First-principles data

PET-MAD-S 1.6+D3(BJ) (machine-learned potential) run on BiTe (P-3m1), -2% biaxial strain in the (0001) plane finished: cell volume per atom = 34.3 Å^3/atom [observed: unstrained BiTe (P-3m1): volume = 33.94 Å³/atom (diffraction)]
GGA-PBEsol run on K3SbAs2Cl2 (Fmm2), at 3 GPa finished: cell volume per atom = 25.6 Å^3/atom
LDA run on BiSbTe3 (Cm) (remark: doubtful: it includes the strain energy of another functional's geometry) finished: E_form = -0.10 eV/atom
WC run on GeSb2Se2Te2, sheet, +1.5% uniaxial strain along a shortest lattice vector (remark: doubtful) finished: conduction band minimum below the vacuum level = 5.30 eV
LDA run on MnFe (P4/mmm), -4.5% biaxial strain in the (100) plane, other dimensions held (remark: doubtful) finished: DOS near EF (about ±0.2 eV) = 1.286 states/eV per atom, average Fermi velocity = 3.677 10⁵ m/s, strain energy per atom = 119.6 meV per atom, average in-plane stress (tensile positive) = -47.61 GPa
GGA-PBE run on Y6ScAlN8 (P2/m), +0.5% uniaxial strain along [100] finished: calculated bandgap = 0.18 eV
SevenNet-l3i5 (machine-learned potential) run on PtCoNi6 (R-3m) finished: elastic modulus C11 = 325.0 GPa, elastic modulus C12 = 147.1 GPa, elastic modulus C13 = 114.8 GPa, elastic modulus C33 = 356.6 GPa, elastic modulus C44 = 23.69 GPa
PET-OMat-S (machine-learned potential) run on AuNiPdSn (P3m1) finished: elastic modulus C44 = 24.70 GPa, Poisson's ratio (Voigt–Reuss–Hill average) = 0.420, longitudinal acoustic velocity (polycrystalline average) = 3.347 km/s, aggregate shear-wave velocity VS = 1.240 km/s, Debye temperature from elastic constants = 158.1 K
GGA-PBEsol run on Sc3InAlN5 (R3m), +2% biaxial strain in the (0001) plane finished: cell volume per atom = 11.2 Å^3/atom
vdW-DF-C09 run on CdCl2-type MnCl2 (R-3m), on the lattice of CdCl2 finished: magnetic moment = 1.67 μB per atom
GGA-PBEsol run on CuPt-ordered InGaAs2 (R3m), +1.2% biaxial strain in the (0001) plane finished: unit cell dimension a = 4.211 Å, lattice parameter c = 20.29 Å, mass per unit volume = 5.346 g cm⁻³, average nearest-neighbor distance = 2.516 Å, shortest In nearest-neighbour distance = 2.602 Å, longest In–neighbour distance in the first coordination sphere = 2.633 Å
r²SCAN run on Au3Cu3Sn2 (Amm2), -4.5% uniaxial strain along [010] finished: longest Sn–neighbour distance in the first coordination sphere = 3.336 Å, mean lateral strain ε_lat = 1.932 %